First-principles data

Q: What does HSE06+D3(BJ) give for zirconium(IV) selenide (space group #166)?
A: The theoretical band gap is 0.91 eV.
Experimentally, ZrSe2 (P-3m1) has a band gap of 1.12 eV (single crystal, optical absorption).